Crystal	Symmetry	Case	Method	Remark	Result	expt.
CuPt-ordered InGaAs2	R3m	-1.5% biaxial strain in the (0001) plane	PBEsol	without LO-TO splitting	top zone-centre optical mode 254 cm-1	-
TiSc2SiO7	Cm	(001) plane strained biaxially by -1.2%	PBE	-	longest O–neighbour distance in the first coordination sphere 2.106 Å; strain perpendicular to the (001) plane 1.251 %	-
nickel disilicide	Fm-3m	-	GFN1-xTB (tight binding)	-	lowest optical-branch frequency at the BZ center (negative for an imaginary mode) 175.0 cm-1	-
LN	P2_1/c	under uniaxial strain of +3% in the [010] direction	PBEsol	-	strain energy per atom 3.686 meV/atom; uniaxial stress (tension positive) 3.437 GPa	-
ordered Sn0.375Si0.125Ge0.5	P-43m	(001) plane strained biaxially by -2.4%	PBEsol	-	crystallographic density Dx 5.430 g/cm^3; average nearest-neighbor distance 2.494 Å; minimum first-shell coordination distance d_min of Si 2.426 Å; longest Si–neighbour distance in the first coordination sphere 2.426 Å; strain perpendicular to the (001) plane 2.136 %	-
NiIrRu2Si8	P2/m	-	PBEsol	-	DOS within ~0.4 eV of EF 0.422 states/eV per atom	-
In2GaAlP4	Cm	-2% biaxial strain in the (001) plane	CHGNet 0.3.0 (machine-learned potential)	-	V/N 22.9 Å³ per atom	-
zincblende Si0.5Ge0.5	F-43m	-	WC	-	theoretical Eg^dir 1.290 eV	-
hexagonal Na3Sb	P63/mmc	-	CHGNet 0.3.0 (machine-learned potential)	-	V/N 30.4 Å³ per atom	volume 29.48 Å³/atom (diffraction)
SnMg2SiO6	Cc	with the lattice vectors of Mg2GeSiO6	PBEsol	-	theoretical energy gap 2.37 eV	-
In2TlP3	P3m1	[1-100] axis strained by +4.5%, remaining dimensions unchanged	SevenNet-l3i5 (machine-learned potential)	-	strain energy per atom 14.63 meV/atom; uniaxial stress (tension positive) 3.727 GPa	-
In2O3	Pnma	-	PBE	-	energy relative to the Pbca phase 182.5 meV/atom	-
SnGe4Pb	P2_1	-	PBE	doubtful: it includes the strain energy of another functional's geometry	ΔEf 0.12 eV per atom	-
CuAl2	P-3m1	-	PBE	-	DOS within ~0.2 eV of EF 0.233 states/eV per atom; mean Fermi velocity ⟨vF⟩ 10.54 10⁵ m/s	-
TiHfN	Cmmm	-	r2SCAN+SOC	-	DOS within ~0.2 eV of EF 0.411 states/eV per atom	-
CuAu-ordered GaAlN2	P-4m2	-3% uniaxial strain along [001]	PBE	-	strain energy per atom 5.103 meV/atom; uniaxial stress (tension positive) -4.606 GPa	-